{"formula": "SnAu4Ag", "sg": "No. 216", "xc": "SevenNet-l3i5 (machine-learned potential)", "mean atomic volume [Å³ per atom]": 20.5}
{"formula": "TaTi2Ge3", "sg": "No. 65", "xc": "r2SCAN", "mean atomic volume [Å³ per atom]": 16.2}
{"formula": "In3Au3Ni3Pd", "sg": "No. 156", "xc": "PET-OMat-S (machine-learned potential)", "mean atomic volume [Å³ per atom]": 17.8}
{"formula": "Ag6Co2Ti3Zr5", "sg": "No. 107", "case": "P = 5 GPa", "xc": "EAM (force field)", "mean atomic volume [Å³ per atom]": 17.6}
{"formula": "BaSbO3", "sg": "No. 12", "xc": "r2SCAN", "mean atomic volume [Å³ per atom]": 15.2}
{"formula": "PtCr2WC", "sg": "No. 123", "case": "(001) plane strained biaxially by +1%", "xc": "r2SCAN", "mean atomic volume [Å³ per atom]": 12.9}
{"formula": "PtTbP", "sg": "No. 216", "xc": "r2SCAN", "mean atomic volume [Å³ per atom]": 20.8}
{"formula": "AlW4Ta5", "sg": "No. 123", "xc": "SevenNet-l3i5 (machine-learned potential)", "mean atomic volume [Å³ per atom]": 17.0}
{"formula": "ScPd2Cd", "sg": "Fm-3m", "xc": "HSE06", "mean atomic volume [Å³ per atom]": 17.5}
{"formula": "C6H8B2Te4", "sg": "No. 2", "xc": "rVV10", "mean atomic volume [Å³ per atom]": 16.1}
{"formula": "C16F8I2", "sg": "No. 14", "case": "P = 4 GPa", "xc": "PET-MAD-S 1.6+D3(BJ) (machine-learned potential)", "remark": "doubtful: it relaxed to a cell whose proportions differ from the given one's by over 8%", "mean atomic volume [Å³ per atom]": 12.5, "observed": "C16F8I2 (P21/c) at ambient pressure: volume = 15.33 Å³/atom (123 K, diffraction)"}
{"formula": "Rh12NbHf3", "sg": "No. 229", "xc": "PBEsol", "mean atomic volume [Å³ per atom]": 14.6}
{"formula": "defect chalcopyrite manganese gallium selenide", "xc": "PBEsol", "mean atomic volume [Å³ per atom]": 24.2, "observed": "volume = 24.76 Å³/atom (diffraction)"}
{"formula": "GaIn4AsSb4", "sg": "No. 44", "xc": "PET-OMat-S (machine-learned potential)", "mean atomic volume [Å³ per atom]": 33.8}
{"formula": "FeCeGe2", "sg": "No. 63", "xc": "PET-OMat-S (machine-learned potential)", "mean atomic volume [Å³ per atom]": 18.5}
{"formula": "GaIn2Sc2N5", "sg": "No. 160", "case": "P = 20 GPa", "xc": "PBEsol", "mean atomic volume [Å³ per atom]": 10.5}
{"formula": "SrGa6", "sg": "P4/mmm", "xc": "r2SCAN", "mean atomic volume [Å³ per atom]": 20.8}
{"formula": "NiAuAgSb", "sg": "No. 156", "xc": "rev-vdW-DF2", "mean atomic volume [Å³ per atom]": 18.1}
{"formula": "HgFeCd2Te4", "sg": "No. 25", "case": "[010] axis strained uniaxially by +1.5%", "xc": "r2SCAN", "mean atomic volume [Å³ per atom]": 33.6}
{"formula": "CoSc2Mg2", "sg": "No. 139", "case": "P = 2 GPa", "xc": "LDA", "mean atomic volume [Å³ per atom]": 18.1}
{"formula": "Zr5Ni2Ag", "sg": "P-4m2", "xc": "r2SCAN", "mean atomic volume [Å³ per atom]": 18.7}
{"formula": "TaTe2 (tantalum ditelluride)", "sg": "No. 42", "xc": "r2SCAN+D3(BJ)", "mean atomic volume [Å³ per atom]": 27.5, "observed": "TaTe2 (C2/m): volume = 26.32 Å³/atom (diffraction)"}
{"formula": "C42F28", "sg": "No. 2", "xc": "HSE06+D3", "mean atomic volume [Å³ per atom]": 12.4}
{"formula": "C6H15N3O7", "sg": "No. 4", "case": "P = 1 GPa", "xc": "BEEF-vdW", "mean atomic volume [Å³ per atom]": 8.8, "observed": "C6H15N3O7 (P21) at ambient pressure: volume = 8.63 Å³/atom (98 K, diffraction)"}
{"formula": "CdMg7", "sg": "No. 187", "xc": "SCAN", "mean atomic volume [Å³ per atom]": 21.7}
{"formula": "Al5NiCuCo2Ru", "sg": "No. 38", "xc": "MACE-MPA-0 (machine-learned potential)", "mean atomic volume [Å³ per atom]": 12.4}
{"formula": "InRh2Fe", "sg": "No. 221", "xc": "r2SCAN", "mean atomic volume [Å³ per atom]": 15.0}
{"formula": "Re2Mo2S7Se", "sg": "No. 156", "xc": "r2SCAN+D3(BJ)", "mean atomic volume [Å³ per atom]": 18.0}
{"formula": "Ru3Rh4Co", "sg": "Amm2", "xc": "PBEsol", "mean atomic volume [Å³ per atom]": 13.1}
{"formula": "TeO2Cl2", "sg": "No. 123", "xc": "rev-vdW-DF2", "mean atomic volume [Å³ per atom]": 23.1}
{"formula": "Lu6TeO12", "sg": "No. 148", "xc": "MACE-MPA-0 (machine-learned potential)", "mean atomic volume [Å³ per atom]": 12.9}
{"formula": "PdSe (palladium(II) selenide)", "sg": "No. 186", "xc": "rVV10", "mean atomic volume [Å³ per atom]": 23.1, "observed": "PdSe (P42/mbc): volume = 19.50 Å³/atom (153 K, diffraction)"}